Simulation summary

Al5P3Sb2 in R3m
functional: DFT (PBEsol)
calculated smallest direct gap: 0.583 eV

tetragonal Mg2SnGeN4 in I-4
functional: hybrid DFT (HSE06)
atomic volume: 12.7 Å³/atom

K2YBiS4 in P2/m, +2.25% uniaxial strain along [100]
functional: DFT (LDA)
remark: without LO-TO splitting
highest optical phonon frequency at Γ: 267 cm⁻¹

monoclinic SnPb2O6 (tin lead oxide) in C2/m
functional: DFT (LDA)
remark: doubtful: the gap is so narrow that the bands may be crossed or inverted
calculated energy gap: 0.13 eV

Mg4ZnS2Te3 in R3m
functional: DFT (r2SCAN)
remark: without LO-TO splitting
highest optical phonon frequency at Γ: 372 cm⁻¹

rhombohedral silver nitrate in R-3c
functional: hybrid DFT (HSE06)
remark: without LO-TO splitting
highest optical phonon frequency at Γ: 1405 cm⁻¹

tetragonal intermetallic NiIn2 in I4/mcm
functional: DFT (r2SCAN)
remark: doubtful
near-Fermi-level density of states (DOS, window half-width ≈ 0.2 eV): 0.416 states/eV per atom

GaCuO2 in C2/m
functional: vdW-DF-C09
atomic volume: 11.1 Å³/atom
experimental value: GaCuO2 (R-3m): volume = 11.32 Å³/atom (diffraction)

AlB in R-3m
functional: PET-OMAD-S (machine-learned potential)
remark: without LO-TO splitting
highest optical phonon frequency at Γ: 959 cm⁻¹

Li4NI in R-3m, on the lattice of Li4NBr
functional: DFT (PBEsol)
lowest optical-branch frequency at the BZ center (negative for an imaginary mode): 127.7 cm⁻¹

cubic La3YO (lanthanum yttrium oxide) in Pm-3m, at 0.5 GPa
functional: MACE-MPA-0 (machine-learned potential)
atomic volume: 27.7 Å³/atom

Al6Sn5 in R-3c
functional: DFT (PBEsol)
remark: doubtful: two programs disagree under PBEsol
calculated smallest direct gap: 0.388 eV